DFT results

GGA-PBE gives AlInO3 (Cm, No. 8) (remark: doubtful: it includes the strain energy of another functional's geometry) a heat of formation of -2.10 eV atom⁻¹. PBE+D3(BJ) gives a freestanding sheet of SSeZr (P6_3mc, No. 186) (2 layers) a mean nearest-neighbor separation of 2.614 Å, a thickness t measured between outermost atomic centres of 9.473 Å and a mean interlayer distance of 6.215 Å. PET-OMat-S (machine-learned potential) predicts that ordered Sn0.0625Ge0.0625Si0.875 (Cm, No. 8) has a volume per atom of 21.4 Å³/atom. revPBE gives a substitutional bismuth impurity at the tantalum site in N3TaW2 (R32, No. 155) (under +2% of biaxial strain in the (0001) plane, 1 in 4) a density of electronic states g(E) within roughly 0.4 eV on either side of the Fermi level of 0.432 states/eV per atom. LAK predicts that the BaCP2 (10-10) surface (R-3m, No. 166) (9.0 Å film) has an IP of 4.67 eV. GFN1-xTB (tight binding) gives a neutral titanium vacancy (next to 6 S) in a sheet of S5SeTi3 (27-atom cell) (remark: doubtful: the average over energy may be far from the value at the Fermi level itself, and can even change the other way) a density of electronic states g(E) within roughly 0.4 eV on either side of the Fermi level of 0.387 states/eV per atom. GGA-PBEsol predicts that hexagonal-diamond Ge (P63/mmc) has an a of 4.006 Å and a cell length c of 6.604 Å. Experimentally, Ge (P63/mmc) has a = 3.986, c = 6.577 Å (nanostructure, synchrotron X-ray diffraction). GGA-PBEsol predicts that a neutral silver vacancy in α′-Ag3In (Pm-3m, No. 221) (32-atom cell) has a mean outward displacement of first-shell atoms from the defect site of -0.039 Å and a maximum displacement of a host atom from its unrelaxed position of 0.100 Å.